compound	space group	functional	volume per atom [A^3/atom]	measured
CoNi4Al5	P4/mmm	SevenNet-0 (machine-learned potential)	11.9	-
FeCoPt	Imm2	DFT-PBEsol	12.4	-
Sc2In2AlN5	Imm2	PET-MAD-S 1.6 (machine-learned potential)	11.3	-
Bi2InSbTe4Se2	Cm	PBE+D3(BJ)	30.6	-
ZrTiO4	I-4m2	DFT-PBE	13.1	-
In2PAs	Cm	GFN1-xTB (tight binding)	27.3	-
Al4Sb3N	P-43m	DFT-r2SCAN	23.1	-
rubidium hexafluorohafnate	P-3m1	PET-MAD-S 1.6 (machine-learned potential)	17.0	volume = 17.43 Å³/atom (diffraction)